Within GGA-PBE, ZnTm (Pm-3m, No. 221) is found to have a formation energy per atom of -0.35 eV per atom.
cubic Laves phase Pt2La was studied in rVV10, where its formation energy per atom equals -1.07 eV per atom.
K2Te (Fm-3m) was studied in r2SCAN meta-GGA, where its formation energy per atom equals -1.23 eV per atom.
Within r2SCAN meta-GGA, MnSO4 (manganese sulfate) (Cmcm, No. 63) is found to have a formation energy per atom of -1.73 eV per atom. When MnSO4 (Cmcm) is measured, the formation enthalpy is -1065.3 kJ/mol (298 K).
Within BLYP, brucite (magnesium hydroxide) is found to have a formation energy per atom of -1.78 eV per atom. Measurements on it find a formation enthalpy of -925.5 kJ/mol (brucite, 298 K).
triclinic CuWO4 (P-1) was studied in LAK, where its formation energy per atom equals -1.93 eV per atom. As measured, it has a formation enthalpy of -1105 kJ/mol (298 K).
Within r2SCAN0, cubic barium zirconate is found to have a formation energy per atom of -3.66 eV per atom. Experiment gives it a formation enthalpy of -1780 kJ/mol (298 K, Barin's thermochemical tables).
ErFeO3 (Pnma) was studied in RPBE, where its formation energy per atom equals -2.28 eV per atom. Measurements on it find a formation enthalpy of -1400 kJ/mol, or -2.903 eV/atom (298.15 K, solid-state electrochemical cells and DSC).
Within vdW-DF-cx, reedmergnerite (NaSi3BO8) is found to have a formation energy per atom of -2.71 eV per atom.
Within HSE06+D3, Cr5B3 (I4/mcm, No. 140) is found to have a formation energy per atom of 0.04 eV per atom. In experiments on it, the formation enthalpy is -248.9 kJ/mol, or -0.3225 eV/atom (tetragonal, 298 K).
Within optB86b-vdW, rutile lead dioxide is found to have a formation energy per atom of -0.93 eV per atom. Measurements on it find a formation enthalpy of -277.4 kJ/mol, or -0.9584 eV/atom (tetragonal, 298 K).
AuYGe (P6_3mc, No. 186) was studied in HSE06 hybrid DFT, where its formation energy per atom equals -0.92 eV per atom.
Within LAK, NiLu (Pnma, No. 62) is found to have a formation energy per atom of -0.34 eV per atom. As measured, it has a formation enthalpy of -95 kJ/mol (give or take 0.023, by high-temperature direct synthesis calorimetry).
Within r2SCAN-L, Al3Pt2 (P-3m1, No. 164) is found to have a formation energy per atom of -0.99 eV per atom. As measured, it has a formation enthalpy of -475 kJ/mol (quoted from the de Boer and Pretorius compilations).
spinel cadmium indate was studied in HSEsol, where its formation energy per atom equals -1.56 eV per atom.
Within optB88-vdW, spinel zinc gallate (Fd-3m, No. 227) is found to have a formation energy per atom of -1.96 eV per atom.
Within B3LYP, Nd3Te4 (I-43d, No. 220) is found to have a formation energy per atom of -1.69 eV per atom.
Within BLYP, rutile MgF2 (P42/mnm) is found to have a formation energy per atom of -3.71 eV per atom. Experimentally, it has a formation enthalpy of -1124.2 kJ/mol (298 K).
Within revPBE, Th3N4 (thorium(IV) nitride) (R-3m, No. 166) is found to have a formation energy per atom of -1.45 eV per atom. Experiment gives it a formation enthalpy of -309 kcal/mol (298 K).
Within OFR2, Hg3Tl2S4 (C2/c, No. 15) is found to have a formation energy per atom of -0.28 eV per atom.
PbB4O7 (lead tetraborate) (Pmn2_1, No. 31) was studied in RPBE, where its formation energy per atom equals -2.06 eV per atom. Experimentally, it has a formation enthalpy of -2858 kJ/mol, or -2.468 eV/atom (298 K).
In2Ba2Se5 (Pbca, No. 61) was studied in AM05, where its formation energy per atom equals -1.26 eV per atom.
Cs2AgF4 (Cmce) was studied in vdW-DF-cx, where its formation energy per atom equals -2.18 eV per atom.
Within vdW-DF-cx, NiSO4·H2O (C2/c, No. 15) is found to have a formation energy per atom of -1.15 eV per atom.
Within vdW-DF2, K3YF6 (P21/c) is found to have a formation energy per atom of -3.64 eV per atom.
CoGa2O4 (Imma) was studied in BLYP, where its formation energy per atom equals -1.52 eV per atom.
Within HSE06 hybrid DFT, Nb2C (diniobium carbide) (Pnma, No. 62) is found to have a formation energy per atom of -0.66 eV per atom. Experiment gives Nb2C (Mo2C type, hexagonal, P63/mmc) a formation enthalpy of -190 kJ/mol, or -0.6564 eV/atom (298 K).
KBO2 (R-3c) was studied in HSE06 hybrid DFT, where its formation energy per atom equals -2.37 eV per atom. Experimentally, KBO2 (R-3c) has a formation enthalpy of -981.6 kJ/mol (298.15 K).
Within PBE0, α-tin monosulfide (Pnma, No. 62) is found to have a formation energy per atom of -0.45 eV per atom. When SnS (Pnma) is measured, the formation enthalpy is -100 kJ/mol (298 K).
Within rev-vdW-DF2, spinel iron chromium sulfide is found to have a formation energy per atom of -0.68 eV per atom. In the lab, it shows a formation enthalpy of -566.8 kJ/mol (daubreelite, 298.15 K).
Within optB88-vdW, PrB6 (Pm-3m) is found to have a formation energy per atom of -0.50 eV per atom.
KZn4(BO3)3 (P2/c) was studied in r2SCAN meta-GGA, where its formation energy per atom equals -2.13 eV per atom.